Within a learned potential, on a structure that the potential relaxed and DFT didn't, AgAs5Si3 (C2/m, No. 12) is found to have a volume by a learned potential, on a structure that it relaxed and DFT didn't of 22.65 Å³ per atom, a formation energy by a learned potential, on a structure that it relaxed and DFT didn't of 0.039 eV per atom and an energy above rivals by a learned potential, on a structure that it relaxed and DFT didn't of 122 meV per atom. Within a learned potential, on a structure that the potential relaxed and DFT didn't, As4BiCd4K (P2/m, No. 10) is found to have a volume by a learned potential, on a structure that it relaxed and DFT didn't of 25.20 Å³ per atom, a formation energy by a learned potential, on a structure that it relaxed and DFT didn't of -0.188 eV per atom and an energy above rivals by a learned potential, on a structure that it relaxed and DFT didn't of 54 meV per atom. Within a learned potential, on a structure that the potential relaxed and DFT didn't, NaBaAlWO6 (Pc) is found to have a volume by a learned potential, on a structure that it relaxed and DFT didn't of 13.98 Å³ per atom, a formation energy by a learned potential, on a structure that it relaxed and DFT didn't of -2.722 eV per atom and an energy above rivals by a learned potential, on a structure that it relaxed and DFT didn't of 167 meV per atom. Within a learned potential, on a structure that the potential relaxed and DFT didn't, Al2GaTe4 (C2/m, No. 12) is found to have a volume by a learned potential, on a structure that it relaxed and DFT didn't of 36.04 Å³ per atom, a formation energy by a learned potential, on a structure that it relaxed and DFT didn't of -0.310 eV per atom and an energy above rivals by a learned potential, on a structure that it relaxed and DFT didn't of 222 meV per atom. MoN3Ti (Pnma, No. 62) was studied in a learned potential, on a structure that the potential relaxed and DFT didn't, where its volume by a learned potential, on a structure that it relaxed and DFT didn't equals 9.09 Å³ per atom, its formation energy by a learned potential, on a structure that it relaxed and DFT didn't equals -0.696 eV per atom and its energy above rivals by a learned potential, on a structure that it relaxed and DFT didn't equals 244 meV per atom. SrTa3H5 (P4/nmm) was studied in a learned potential, on a structure that the potential relaxed and DFT didn't, where its volume by a learned potential, on a structure that it relaxed and DFT didn't equals 11.15 Å³ per atom, its formation energy by a learned potential, on a structure that it relaxed and DFT didn't equals -0.227 eV per atom and its energy above rivals by a learned potential, on a structure that it relaxed and DFT didn't equals 122 meV per atom. Within a learned potential, on a structure that the potential relaxed and DFT didn't, CFeSc (P42/mmc, No. 131) is found to have a volume by a learned potential, on a structure that it relaxed and DFT didn't of 13.09 Å³ per atom, a formation energy by a learned potential, on a structure that it relaxed and DFT didn't of -0.252 eV per atom and an energy above rivals by a learned potential, on a structure that it relaxed and DFT didn't of 160 meV per atom. NaLiInGe (P-3m1) was studied in a learned potential, on a structure that the potential relaxed and DFT didn't, where its volume by a learned potential, on a structure that it relaxed and DFT didn't equals 21.37 Å³ per atom, its formation energy by a learned potential, on a structure that it relaxed and DFT didn't equals -0.227 eV per atom and its energy above rivals by a learned potential, on a structure that it relaxed and DFT didn't equals 21 meV per atom. Al4LaRhScSi2 (I4mm, No. 107) was studied in a learned potential, on a structure that the potential relaxed and DFT didn't, where its volume by a learned potential, on a structure that it relaxed and DFT didn't equals 18.68 Å³ per atom, its formation energy by a learned potential, on a structure that it relaxed and DFT didn't equals -0.677 eV per atom and its energy above rivals by a learned potential, on a structure that it relaxed and DFT didn't equals 79 meV per atom. SbSe4Y (P21/c, No. 14) was studied in a learned potential, on a structure that the potential relaxed and DFT didn't, where its volume by a learned potential, on a structure that it relaxed and DFT didn't equals 23.41 Å³ per atom, its formation energy by a learned potential, on a structure that it relaxed and DFT didn't equals -0.997 eV per atom and its energy above rivals by a learned potential, on a structure that it relaxed and DFT didn't equals 54 meV per atom. La2PtSe (Cmcm, No. 63) was studied in a learned potential, on a structure that the potential relaxed and DFT didn't, where its volume by a learned potential, on a structure that it relaxed and DFT didn't equals 26.39 Å³ per atom, its formation energy by a learned potential, on a structure that it relaxed and DFT didn't equals -1.629 eV per atom and its energy above rivals by a learned potential, on a structure that it relaxed and DFT didn't equals 48 meV per atom. Within a learned potential, on a structure that the potential relaxed and DFT didn't, titanium arsenide (Fm-3m, No. 225) is found to have a volume by a learned potential, on a structure that it relaxed and DFT didn't of 17.17 Å³ per atom, a formation energy by a learned potential, on a structure that it relaxed and DFT didn't of -0.888 eV per atom and an energy above rivals by a learned potential, on a structure that it relaxed and DFT didn't of 98 meV per atom. Experimentally, TiAs (P63/mmc) has a formation enthalpy of -35.8 kcal/mol (298 K). Within a learned potential, on a structure that the potential relaxed and DFT didn't, Mo2O5 (C2/c) is found to have a volume by a learned potential, on a structure that it relaxed and DFT didn't of 11.37 Å³ per atom, a formation energy by a learned potential, on a structure that it relaxed and DFT didn't of -1.947 eV per atom and an energy above rivals by a learned potential, on a structure that it relaxed and DFT didn't of 42 meV per atom. Within a learned potential, on a structure that the potential relaxed and DFT didn't, Os3CuAl6 (P4/mmm) is found to have a volume by a learned potential, on a structure that it relaxed and DFT didn't of 13.57 Å³ per atom, a formation energy by a learned potential, on a structure that it relaxed and DFT didn't of -0.493 eV per atom and an energy above rivals by a learned potential, on a structure that it relaxed and DFT didn't of 29 meV per atom. Ge2HfZn (I4/mmm, No. 139) was studied in a learned potential, on a structure that the potential relaxed and DFT didn't, where its volume by a learned potential, on a structure that it relaxed and DFT didn't equals 16.75 Å³ per atom, its formation energy by a learned potential, on a structure that it relaxed and DFT didn't equals -0.251 eV per atom and its energy above rivals by a learned potential, on a structure that it relaxed and DFT didn't equals 153 meV per atom. Within a learned potential, on a structure that the potential relaxed and DFT didn't, Ca4P2Te (I-42d, No. 122) is found to have a volume by a learned potential, on a structure that it relaxed and DFT didn't of 25.39 Å³ per atom, a formation energy by a learned potential, on a structure that it relaxed and DFT didn't of -1.443 eV per atom and an energy above rivals by a learned potential, on a structure that it relaxed and DFT didn't of 4 meV per atom. Within a learned potential, on a structure that the potential relaxed and DFT didn't, KSrAs (P4/nmm) is found to have a volume by a learned potential, on a structure that it relaxed and DFT didn't of 37.38 Å³ per atom, a formation energy by a learned potential, on a structure that it relaxed and DFT didn't of -0.898 eV per atom and an energy above rivals by a learned potential, on a structure that it relaxed and DFT didn't of 51 meV per atom. Al3CuFe2MgPd (P4mm, No. 99) was studied in a learned potential, on a structure that the potential relaxed and DFT didn't, where its volume by a learned potential, on a structure that it relaxed and DFT didn't equals 13.07 Å³ per atom, its formation energy by a learned potential, on a structure that it relaxed and DFT didn't equals -0.382 eV per atom and its energy above rivals by a learned potential, on a structure that it relaxed and DFT didn't equals 33 meV per atom. Within a learned potential, on a structure that the potential relaxed and DFT didn't, bismuth niobate (P3, No. 143) is found to have a volume by a learned potential, on a structure that it relaxed and DFT didn't of 19.43 Å³ per atom, a formation energy by a learned potential, on a structure that it relaxed and DFT didn't of -2.055 eV per atom and an energy above rivals by a learned potential, on a structure that it relaxed and DFT didn't of 186 meV per atom. In experiments on BiNbO4 (P-1), the volume is 13.55 Å³/atom (diffraction). Within a learned potential, on a structure that the potential relaxed and DFT didn't, Ag4CuO3 (P222, No. 16) is found to have a volume by a learned potential, on a structure that it relaxed and DFT didn't of 16.49 Å³ per atom, a formation energy by a learned potential, on a structure that it relaxed and DFT didn't of -0.186 eV per atom and an energy above rivals by a learned potential, on a structure that it relaxed and DFT didn't of 61 meV per atom. CuFOSr (P2/c, No. 13) was studied in a learned potential, on a structure that the potential relaxed and DFT didn't, where its volume by a learned potential, on a structure that it relaxed and DFT didn't equals 17.10 Å³ per atom, its formation energy by a learned potential, on a structure that it relaxed and DFT didn't equals -2.528 eV per atom and its energy above rivals by a learned potential, on a structure that it relaxed and DFT didn't equals 71 meV per atom. Within a learned potential, on a structure that the potential relaxed and DFT didn't, Be4H11Li12Rh3 (I4mm, No. 107) is found to have a volume by a learned potential, on a structure that it relaxed and DFT didn't of 8.64 Å³ per atom, a formation energy by a learned potential, on a structure that it relaxed and DFT didn't of -0.463 eV per atom and an energy above rivals by a learned potential, on a structure that it relaxed and DFT didn't of 38 meV per atom. Within a learned potential, on a structure that the potential relaxed and DFT didn't, H8Pt3Sr3 (P4/mmm, No. 123) is found to have a volume by a learned potential, on a structure that it relaxed and DFT didn't of 11.67 Å³ per atom, a formation energy by a learned potential, on a structure that it relaxed and DFT didn't of -0.530 eV per atom and an energy above rivals by a learned potential, on a structure that it relaxed and DFT didn't of 80 meV per atom. Within a learned potential, on a structure that the potential relaxed and DFT didn't, CdPd3Te4 (I-42m, No. 121) is found to have a volume by a learned potential, on a structure that it relaxed and DFT didn't of 22.14 Å³ per atom, a formation energy by a learned potential, on a structure that it relaxed and DFT didn't of -0.140 eV per atom and an energy above rivals by a learned potential, on a structure that it relaxed and DFT didn't of 286 meV per atom.